[PBE0@PBE] ordered Mg0.5Zn0.5O in Cm: theoretical band gap = 4.39 eV [measured: Mg0.5Zn0.5O (alloy, P63mc): band gap = 4.5 eV (film)]
[r2SCAN meta-GGA] Ti4MnSe8 (titanium manganese selenide) in C2/m (remark: doubtful: it includes the strain energy of another functional's geometry): formation energy per atom = -1.26 eV per atom
[r2SCAN meta-GGA] Sr3Ru2O7 (strontium ruthenium oxide) in I4/mmm, under biaxial strain of +2% in the (110) plane: a = 3.947 Å, length of lattice vector c = 20.70 Å, D_calc = 5.943 g cm⁻³, ⟨d_NN⟩ = 2.139 Å, distance from strontium to the closest atom in its first coordination shell = 2.523 Å, distance from Sr to its farthest first-shell neighbor = 2.850 Å [measured: unstrained Sr3Ru2O7 (I4/mmm): a = 3.89, c = 20.552 Å (diffraction)]
[DFT (PBEsol)] KMnBiCl6 (potassium manganese bismuth chloride) in P312, antiferromagnetic order between adjacent (10-10) planes: volume = 29.8 A^3/atom
[RS-DDH] Cs2TlPO4 in Imm2: theoretical band gap = 5.95 eV
[PET-OMAD-S (machine-learned potential)] SnZn5SeTe5 in Cm (remark: without LO-TO splitting): highest optical phonon frequency at Γ = 221 cm⁻¹
[DFT (PBEsol)] K2PdH6 (potassium palladium hydride) in Fm-3m (remark: without LO-TO splitting): highest optical phonon frequency at Γ = 1955 cm⁻¹
[GLLB-SC] Rb2CaSe2O8 in R-3m, under biaxial strain of -1.5% in the (0001) plane: theoretical minimum direct band gap = 7.288 eV
[r2SCAN meta-GGA] Pb2GeO4 in Pnma: theoretical band gap = 3.32 eV
[WC] LaFe2AlO6 (lanthanum iron aluminum oxide) in P4/mmm: magnetization M = 0.57 μB per atom
[MACE-MPA-0+D3(BJ) (machine-learned potential)] C21H12OSe2 in P2/c (remark: doubtful: it relaxed to a cell whose proportions differ from the given one's by over 8%; without LO-TO splitting): highest optical phonon frequency at Γ = 3144 cm⁻¹
[r2SCAN meta-GGA] Ag3BiSe4 (silver bismuth selenide) in I-42m, under biaxial strain of -1.2% in the (001) plane: volume = 28.2 A^3/atom
[rev-vdW-DF2] TiNb2MoS8 (titanium niobium molybdenum sulfide) in Imm2, lattice parameters set to ZrNb2MoS8 values: electronic density of states near the Fermi level (within about 0.4 eV) = 0.675 states/eV per atom
[DFT (PBEsol)] V-Ru compound VRu3 in I4/mmm: volume = 13.3 A^3/atom
[optB86b-vdW] Ni2Si (nickel silicide) in Fm-3m, lattice parameters set to Pd2Si values: magnetization M = 0.00 μB per atom
[HSE06 hybrid DFT] Ti2CuAl2 in I4mm, +2% biaxial strain in the (001) plane: theoretical band gap = 0.00 eV
[HISS+SOC] Ag-Cu-Al compound Ag4Cu5Al3 in P3m1: theoretical band gap = 0.00 eV
[DFT (PBEsol)] Ca-Pt-Li compound Ca2Pt2Li in Immm: volume = 20.3 A^3/atom
[DFT (PBEsol)] Np2Te5 (neptunium telluride) in P4_2/nmc, uniaxial strain ε = +1% along [110]: electronic density of states near the Fermi level (within about 0.4 eV) = 1.974 states/eV per atom, spin polarization P close to the Fermi level = 87.36 %, strain-induced change in total energy = 0.395 meV atom⁻¹, σ_uniaxial (tensile > 0) = 0.515 GPa
[PET-OMat-S (machine-learned potential)] Al-Pt-Cu compound Al2Pt3Cu2 in R3m: frequency of the lowest Γ-point optical mode (negative values denote imaginary frequencies) = 38.03 cm⁻¹
[DFT (PBEsol)] MgPtSi (magnesium platinum silicide) in Pnma: formation energy per atom = -0.76 eV per atom
[PET-OMat-S (machine-learned potential)] U2OsC2 (uranium osmium carbide) in I4/mmm, under biaxial strain of +3.6% in the (001) plane: frequency of the lowest Γ-point optical mode (negative values denote imaginary frequencies) = 90.38 cm⁻¹
[r2SCAN meta-GGA] ordered Zr1.5Ti0.5CGe in P3m1: electronic density of states near the Fermi level (within about 0.2 eV) = 0.373 states/eV per atom, Hill-averaged shear modulus G_H = 92.27 GPa, Young's modulus (Voigt–Reuss–Hill average) = 230.5 GPa, stiffness matrix element C11 = 262.7 GPa, stiffness matrix element C12 = 82.69 GPa, stiffness matrix element C13 = 105.2 GPa
[DFT (PBEsol)] Fe2MnNiGe8 (iron manganese nickel germanide) in Immm: electronic density of states near the Fermi level (within about 0.4 eV) = 0.460 states/eV per atom, spin polarization P close to the Fermi level = 10.29 %, largest local spin magnetic moment μ_spin = 0.782 Bohr magnetons
[r2SCAN meta-GGA] Ag-Pd-Sn compound AgPd4Sn in F-43m (remark: without LO-TO splitting): highest optical phonon frequency at Γ = 308 cm⁻¹
[r2SCAN meta-GGA] Cs-K-Cd-Pb compound CsKCdPb in Ama2: volume = 43.5 A^3/atom
[HSE06 hybrid DFT] Sr3N2 in P-3m1: theoretical band gap = 0.00 eV
[PBEsol+SOC] La in I4/mmm: electronic density of states near the Fermi level (within about 0.4 eV) = 1.604 states/eV per atom
[PET-OMAD-S (machine-learned potential)] rutile RuO2: volume = 10.3 A^3/atom [measured: volume = 10.45 Å³/atom (diffraction)]
[GW (G₀W₀@PBE)] ZrMoWO8 (zirconium molybdenum tungsten oxide) in Cm, P = 3 GPa: theoretical minimum direct band gap = 4.733 eV
[PBEsol+U+SOC] Mg-Gd-Ni compound Mg2GdNi9 in R-3m (remark: doubtful: the run may have ended in a false, metastable or unconverged electronic or spin state): magnetization M = 0.73 μB per atom
[r2SCAN meta-GGA] MgZnC (magnesium zinc carbide) in P4_2/mmc: median photon energy of the optical transitions = 4.147 eV, energy per atom referenced to the F-43m atomic arrangement = 79.68 meV atom⁻¹